Simulation summary

We ran DD-PBE0 on Hg incorporated on the Zn sublattice (Hg_Zn) in Cd2Zn2Se3Te in C2 (on 1 of 8 sublattice sites) and found that its theoretical widest band gap in the vicinity of the Fermi level is 1.502 eV and its theoretical E_gap (HOMO-LUMO) is 1.502 eV.
We ran HSE06 on BaCO3 in Ama2 and found that its theoretical widest band gap in the vicinity of the Fermi level is 5.944 eV and its theoretical E_gap (HOMO-LUMO) is 5.944 eV.
When Sn incorporated on the Sb sublattice (Sn_Sb) in CrSbSe3 in Pnma (on 1 of 8 sublattice sites) is calculated with HSE06, the theoretical widest band gap in the vicinity of the Fermi level is 0.945 eV, the theoretical E_gap (HOMO-LUMO) is 0.088 eV, the total spin moment ms of the cell is 23 μ_B and the largest atomic spin magnetic moment is 3.156 μ_B. Measurements on undoped CrSbSe3 (Pnma) find a band gap of 0.7 eV (polycrystal, resistivity against temperature).
When Ti incorporated on the Y sublattice (Ti_Y) in YScO4 (yttrium scandium oxide) in Cm (25% Ti substitution) is calculated with PBEsol (remark: doubtful), the theoretical widest band gap in the vicinity of the Fermi level is 0.857 eV.
When alpha-NiMoO4 in C2/m is calculated with HISS, the theoretical widest band gap in the vicinity of the Fermi level is 4.998 eV, the theoretical E_gap (HOMO-LUMO) is 4.998 eV and the largest atomic spin magnetic moment is 1.769 μ_B. As measured, NiMoO4 (C2/m) has a band gap of 2.0 eV and an ordered moment of 1.62 μB (for Ni, 1.5 K, neutron powder diffraction).
When S incorporated on the Te sublattice (S_Te) in cubic ZnTe (12.5% S substitution) is calculated with mBJ, the theoretical widest band gap in the vicinity of the Fermi level is 1.860 eV and the theoretical E_gap (HOMO-LUMO) is 1.860 eV. Experiment gives undoped ZnTe (F-43m) a band gap of 2.3 eV (300 K).
We ran HSE06 on BeZn4S5 (beryllium zinc sulfide) in I-4m2 and found that its theoretical widest band gap in the vicinity of the Fermi level is 3.752 eV and its theoretical E_gap (HOMO-LUMO) is 3.752 eV.
When Cl incorporated on the Se sublattice (Cl_Se) in NaAlSe2 (sodium aluminum selenide) in I-42d (on 1 of 16 sublattice sites) is calculated with HSE06, the theoretical widest band gap in the vicinity of the Fermi level is 2.845 eV, the theoretical E_gap (HOMO-LUMO) is 0.222 eV, the total spin moment ms of the cell is 1 μ_B and the largest atomic spin magnetic moment is 0.139 μ_B.
We ran HSE06 on In5Al3As8 in Cm and found that its theoretical widest band gap in the vicinity of the Fermi level is 1.201 eV and its theoretical E_gap (HOMO-LUMO) is 1.201 eV.
We ran HSE06 on Fe incorporated on the Si sublattice (Fe_Si) in davemaoite (CaSiO3) in Pm-3m (on 1 of 8 sublattice sites) (remark: doubtful: the run may have ended in a false, metastable or unconverged electronic or spin state) and found that its theoretical widest band gap in the vicinity of the Fermi level is 2.852 eV, its theoretical E_gap (HOMO-LUMO) is 1.844 eV, its total spin moment ms of the cell is 2 μ_B and its largest atomic spin magnetic moment is 1.836 μ_B.
When P incorporated on the Se sublattice (P_Se) (site 1 of 3) in WMo3Se6Te2 in Cm (on 1 of 12 sublattice sites) is calculated with PBEsol, the theoretical widest band gap in the vicinity of the Fermi level is 0.393 eV and the theoretical E_gap (HOMO-LUMO) is 0.000 eV.
We ran HSE06 on S incorporated on the O sublattice (S_O) (site 7 of 9) in Y2Sc4O9 (yttrium scandium oxide) in Cm (3.7% S substitution) and found that its theoretical widest band gap in the vicinity of the Fermi level is 4.323 eV and its theoretical E_gap (HOMO-LUMO) is 4.323 eV.
We ran PBEsol on Mn incorporated on the Ta sublattice (Mn_Ta) in Ba2LaTaO6 (barium lanthanum tantalum oxide) in R-3 (on 1 of 4 sublattice sites) and found that its theoretical widest band gap in the vicinity of the Fermi level is 1.396 eV and its theoretical E_gap (HOMO-LUMO) is 0.000 eV.
When a neutral Br-on-N antisite in Li5NBr2 in Immm (40-atom cell) is calculated with r2SCAN, the theoretical widest band gap in the vicinity of the Fermi level is 2.543 eV and the theoretical E_gap (HOMO-LUMO) is 0.000 eV.
We ran HISS on a neutral Se vacancy (V_Se) in a sheet of PdSeO3 (40 atoms/cell) and found that its theoretical widest band gap in the vicinity of the Fermi level is 2.918 eV, its theoretical E_gap (HOMO-LUMO) is 2.918 eV, its total spin moment ms of the cell is 2 μ_B and its largest atomic spin magnetic moment is 0.687 μ_B.
We ran HSE06 on Ag2HPO4 in P3112 and found that its theoretical widest band gap in the vicinity of the Fermi level is 2.959 eV and its theoretical E_gap (HOMO-LUMO) is 2.959 eV.
When the Ba-Sr-Hg-Sn compound BaSrHgSn in F-43m is calculated with SCAN0, the theoretical widest band gap in the vicinity of the Fermi level is 1.109 eV and the theoretical E_gap (HOMO-LUMO) is 1.109 eV.
We ran HSE06 on Au incorporated on the Mg sublattice (Au_Mg) in MgZnSi2P4 in I-4 (on 1 of 5 sublattice sites) and found that its theoretical widest band gap in the vicinity of the Fermi level is 1.028 eV, its theoretical E_gap (HOMO-LUMO) is 0.288 eV, its total spin moment ms of the cell is 1 μ_B and its largest atomic spin magnetic moment is 0.172 μ_B.
When Pb incorporated on the Na sublattice (Pb_Na) (7-fold site) in Na2PdS2 (sodium palladium sulfide) in Cmc21 (on 1 of 12 sublattice sites) is calculated with PBEsol, the theoretical widest band gap in the vicinity of the Fermi level is 0.819 eV and the theoretical E_gap (HOMO-LUMO) is 0.000 eV.
When a neutral Te vacancy (V_Te) (site 2 of 2) in Zn5S2SeTe2 in R3m (40 atoms/cell) is calculated with PBEsol+D3(BJ), the theoretical widest band gap in the vicinity of the Fermi level is 0.597 eV and the theoretical E_gap (HOMO-LUMO) is 0.597 eV.
We ran B1WC on Cl incorporated on the F sublattice (Cl_F) in LiOsF6 (lithium osmium fluoride) in R-3 (16.7% Cl substitution) and found that its theoretical widest band gap in the vicinity of the Fermi level is 2.518 eV, its theoretical E_gap (HOMO-LUMO) is 2.518 eV, its total spin moment ms of the cell is 3 μ_B and its largest atomic spin magnetic moment is 2.208 μ_B.
When a neutral Se-on-W antisite (next to 3 S and 3 Se) in W2SSe2Te in P3m1 (24-atom cell) is calculated with GW (G0W0@r2SCAN) (remark: doubtful), the theoretical widest band gap in the vicinity of the Fermi level is 0.419 eV and the theoretical E_gap (HOMO-LUMO) is 0.419 eV.
When β-NiB4O7 is calculated with LDA, the theoretical widest band gap in the vicinity of the Fermi level is 3.444 eV and the theoretical E_gap (HOMO-LUMO) is 0.229 eV.
We ran HSE06 on a neutral Zr vacancy (V_Zr) (next to 4 Se and 2 Te) in a sheet of Zr2Se3Te (24 atoms/cell) and found that its theoretical widest band gap in the vicinity of the Fermi level is 1.417 eV and its theoretical E_gap (HOMO-LUMO) is 1.417 eV.
We ran HSE06 on FeSi2 in Cmce and found that its theoretical widest band gap in the vicinity of the Fermi level is 1.650 eV and its theoretical E_gap (HOMO-LUMO) is 1.650 eV. Experimentally, it has a band gap of 0.85 eV (β, direct).
We ran GW (G0W0@r2SCAN) on TaNbO5 (tantalum niobium oxide) in C2 and found that its theoretical widest band gap in the vicinity of the Fermi level is 4.221 eV and its theoretical E_gap (HOMO-LUMO) is 4.221 eV.
We ran HSE06 on N incorporated on the O sublattice (N_O) (site 2 of 4) in Ba2MnO3 (barium manganese oxide) in C2/c (on 1 of 12 sublattice sites) (remark: not the ground state) and found that its theoretical widest band gap in the vicinity of the Fermi level is 1.828 eV, its theoretical E_gap (HOMO-LUMO) is 1.828 eV, its total spin moment ms of the cell is 19 μ_B and its largest atomic spin magnetic moment is 4.120 μ_B.
We ran DD-r2SCANH on YSc2InN4 (yttrium scandium indium nitride) in Cmmm and found that its theoretical widest band gap in the vicinity of the Fermi level is 1.865 eV and its theoretical E_gap (HOMO-LUMO) is 1.865 eV.
When a neutral Se vacancy (V_Se) in SnSSe in P63mc (24 atoms/cell) is calculated with HSE06+D3(BJ), the theoretical widest band gap in the vicinity of the Fermi level is 0.911 eV and the theoretical E_gap (HOMO-LUMO) is 0.911 eV. In the lab, SnSSe (alloy, P-3m1) shows a band gap of 1.59 eV (nanostructure, diffuse reflectance).
We ran r2SCAN on Be substituting for Si (4-fold site) in BaSi4O9 in P-6c2 (1 in 8) and found that its theoretical widest band gap in the vicinity of the Fermi level is 3.981 eV and its theoretical E_gap (HOMO-LUMO) is 0.235 eV.
We ran HSE06 on a neutral Al vacancy (V_Al) (next to 1 P and 3 Sb) in GaAl4PSb4 in Cm (30 atoms/cell) and found that its theoretical widest band gap in the vicinity of the Fermi level is 0.514 eV and its theoretical E_gap (HOMO-LUMO) is 0.000 eV.
When a neutral Te vacancy (V_Te) (site 2 of 5) in CdZn5SeTe5 in Cm (36 atoms/cell) is calculated with PBEsol, the theoretical widest band gap in the vicinity of the Fermi level is 0.993 eV and the theoretical E_gap (HOMO-LUMO) is 0.993 eV.